La8Sc8SbAsSe20Br2 (P1) by G0W0 with spin-orbit coupling -> calculated electronic band gap 2.2 eV
In8ZrRu(BO3)10 (P1) by HSE06 -> calculated electronic band gap 2.0 eV
ε-InSe (P-6m2) by r²SCAN+rVV10 -> calculated electronic band gap 0.8 eV [expt.: band gap 1.31 eV (4 K, near-band-edge photoluminescence peak)]
Fe3Co4Al (R-3m) by r2SCAN -> calculated electronic band gap 0.0 eV
SbAsPCl13 (Cmc21) by HSE06 -> calculated electronic band gap 3.1 eV
RhAgHgGe (F-43m) by r²SCAN+rVV10 -> calculated electronic band gap 0.0 eV
Ba3Cu2Sc2O5Se2 (I4/mmm) by r2SCAN -> calculated electronic band gap 2.0 eV [expt.: band gap 3.09 eV (powder, diffuse reflectance)]
Te2S3O13 (C2) by HSE06 -> calculated electronic band gap 4.6 eV